| Formula | Symmetry | System | Theory | Remark | Result | observed |
|---|---|---|---|---|---|---|
| CoMnCa$_2$Ba$_2$N$_4$ | Cm, #8 | - | PET-OMat-S (machine-learned potential) | - | bulk modulus B$_0$ 53 GPa | - |
| Cd3Se2Te | Imm2 | (010) surface, 13.2 Å film | HISS | - | calculated E$_g$^dir 2.076 eV | - |
| Pd$_2$Si | P$\bar{6}$2m, #189 | Re incorporated on the Si sublattice (site 2 of 2), doped with 5.56% rhenium | HSE12s | - | near-Fermi-level density of states (DOS, window half-width ≈ 0.4 eV) 0.194 states/eV per atom | - |
| Zr$_5$Hf$_3$N$_8$ | R$\bar{3}$m, #166 | C incorporated on the N sublattice (next to 3 Hf and 3 Zr), 1/16 substitution | HSE06 | - | ΔE$_{sub}$ 1.11 eV | - |
| GaNiCoTi | F$\bar{4}$3m, #216 | - | PBEsol | - | E$_f$ -0.55 eV per atom | - |
| (11$\bar{2}$0) MoZnF$_6$ surface | R$\bar{3}$, #148 | 7.8-Å-thick slab | r²SCAN | - | largest atomic spin magnetic moment 1.664 μ_B | - |
| GeP | R3m, #160 | - | r2SCAN+D3(BJ) | - | average volume per atom 21.8 Å^3/atom | GeP (C2/m): volume = 20.75 Å³/atom (90 K, diffraction) |
| Ga$_5$Co$_6$Ge | Cmmm, #65 | neutral Ga monovacancy (site 1 of 3), supercell size: 36 atoms | LDA | doubtful: the smearing may have much effect on the result | cell spin magnetic moment 0.003 μ_B; largest atomic spin magnetic moment 0.001 μ_B | - |